WPb2 in P6222, #180, 1.5 GPa by DFT-PBE → volume 22 Å³ per atom
HgCdSnSe2S2 in C2 by PET-OMAD-S (machine-learned potential) → formation energy -0.4 eV per atom
cubic lanthanum aluminum oxide in Pm-3m, #221, -1% biaxial strain parallel to (001) by PET-MAD-S 1.6 (machine-learned potential) → lowest optical phonon at the zone centre (negative if imaginary) 158.2 cm⁻¹
rock-salt AgCl in Fm-3m, +1% biaxial strain in the (001) plane by DFT (LDA) → computed smallest direct gap 3.130 eV [measured: unstrained AgCl (Fm-3m): smallest direct gap 5.1 eV (roughly, at an unstated temperature, from the absorption edge)]
MoNbCo6 in P4/mmm, #123 by DFT-PBEsol → computed band gap 0.0 eV
CoAg2Cu5 in P3m1, #156, uniaxial [1-100] strain of -2.25%, laterally clamped by DFT-PBE → net magnetic moment 0.2 μB per atom
NbWMo2S8 in Pmm2, #25 by r²SCAN+D3(BJ) → formation energy -1.1 eV per atom
Ca5As3H in P63/mcm, #193, +1% biaxial strain parallel to (0001) by MACE-MPA-0+D3(BJ) (machine-learned potential) → volume 23 Å³ per atom
K3MnSn2O7 in C2/c, #15 by DFT-r2SCAN → largest spin moment on one atom 3.630 μB
Cd2SeTe in P3m1, #156 by DFT (LDA) → formation energy -0.4 eV per atom
Na3PAs2Br2 in Fmm2, #42 by PET-OMAD-S (machine-learned potential) (remark: without LO-TO splitting) → highest zone-center phonon frequency 631 cm⁻¹
PbTiO2S in P4mm, #99 by DFT-HSE06 → computed smallest direct gap 2.122 eV
In4Ga2P3As3 in Cm, -1% uniaxial strain along [001] by DFT-r2SCAN → energy relative to the unstrained cell 0.532 meV/atom, uniaxial stress, positive in tension -0.655 GPa
MgCd3Te4 in Cm, #8, +1.2% biaxial strain parallel to (010) by DFT (LDA) → volume 34 Å³ per atom
TiSnSe4, 2D form, biaxial in-plane strain ε = +1.5% by DFT-PBE → work function 5.7 eV
NiAs-type molybdenum mononitride in P63/mmc, #194, 10 GPa by DFT-PBE → density of states within about 0.2 eV of the Fermi level 0.468 states/eV per atom, mean Fermi velocity 6.948 10⁵ m/s
MgZn4S4Se in R3m, #160 by MACE-MPA-0 (machine-learned potential) → shear modulus (Hill average) 27.37 GPa, Young's modulus (Hill average) 71.80 GPa, elastic constant C11 103.2 GPa, elastic constant C12 49.63 GPa, elastic constant C13 37.06 GPa, elastic constant C33 118.7 GPa
MnGaS2I in P2/m, #10, at the lattice parameters of MnGaSe2I by DFT-PBE → net magnetic moment 0.0 μB per atom
β-trisilicon tetranitride in P63/m, #176 by DFT-r2SCAN (remark: doubtful: it includes the strain energy of another functional's geometry) → formation energy -1.3 eV per atom [measured: formation enthalpy -828 kJ/mol (powder, 298.15 K, fluorine combustion calorimetry)]
B3PAsSb in P3m1, #156 by GW (G0W0 from PBE) → computed band gap 1.0 eV
CdBe3F8 in C2/m, #12 by DFT-PBEsol → hole mass (harmonic mean over directions) 3.026 m_e
TaNbAs2O10 in Pm, #6 by DFT-PBEsol (remark: doubtful: the gap is so narrow that the bands may be crossed or inverted) → computed smallest direct gap 0.672 eV
Pb5Zr3Ti2O15 in R3m by DFT (LDA) → computed band gap 2.6 eV
BaSrZr2O6 in P4/mmm by DFT (LDA) → volume 14 Å³ per atom